We ran DFT (LDA) on ScCuSe2 (R-3m) and found that its volume is 23.4 Å³/atom. When ScGaO3 (R32) is calculated with DFT-PBEsol, the volume is 10.6 Å³/atom. When LiNbFeSn (F-43m) is calculated with LAK, the volume is 15.0 Å³/atom. When CsZnI3 (Cmc21) (at 3 GPa) is calculated with DFT (LDA), the volume is 34.3 Å³/atom. When CaPt2BP (I4mm) is calculated with DFT (LDA), the volume is 14.3 Å³/atom. We ran PET-OMat-S+D3(BJ) (machine-learned potential) on hexagonal lithium zinc antimonide (P63mc) and found that its volume is 19.6 Å³/atom. When ordered Si0.5Ge0.5 (P3m1) is calculated with Tersoff (force field), the volume is 21.3 Å³/atom. We ran DFT-HSE06 on Cr4PtGaS8 (F-43m) and found that its volume is 17.8 Å³/atom. We ran r2SCAN+rVV10 on Pb2SnSeTe2 (Imm2) and found that its volume is 31.6 Å³/atom. When MoI6 (R-3) (at 8 GPa) is calculated with r2SCAN+rVV10, the volume is 28.8 Å³/atom. We ran EAM (force field) on ZrPd3Au2 (Cmmm) and found that its volume is 17.1 Å³/atom. We ran DFT-r2SCAN on rock-salt gallium nitride (Fm-3m) and found that its volume is 9.4 Å³/atom. When GaN (P63mc) is measured, the volume is 11.52 Å³/atom (diffraction). When La6Pb3O2 (I4/mmm) is calculated with DFT-HSE06, the volume is 29.5 Å³/atom. When MgZrNi4 (F-43m) is calculated with LAK, the volume is 13.7 Å³/atom. When Pt2SiGe (Pmc21) is calculated with r2SCAN+SOC, the volume is 15.7 Å³/atom. When Ba2AgCuTe2F2 (P-4m2) (at 3 GPa) is calculated with DFT-r2SCAN, the volume is 22.8 Å³/atom. When HfZr2Ru3 (P4/mmm) (-4.5% uniaxial strain along [001]) is calculated with DFT-r2SCAN, the volume is 16.7 Å³/atom. We ran DFT (LDA) on Ga2BiSbO8 (Immm) and found that its volume is 11.1 Å³/atom. We ran r2SCAN+SOC on Pd4AuIn (C2/m) (at 6 GPa) and found that its volume is 15.5 Å³/atom. When Tl2SrPbBr6 (R3) is calculated with r2SCAN+rVV10, the volume is 37.6 Å³/atom. We ran DFT-HSE06 on CaAuAgSiGe (C2221) and found that its volume is 19.7 Å³/atom. We ran optB88-vdW on SrAu3Zn2 (P6/mmm) and found that its volume is 20.4 Å³/atom. We ran r2SCAN+rVV10 on OsGaIn (I4mm) and found that its volume is 16.2 Å³/atom. When Na3LaO3 (Pm-3m) is calculated with DFT-PBEsol, the volume is 16.2 Å³/atom.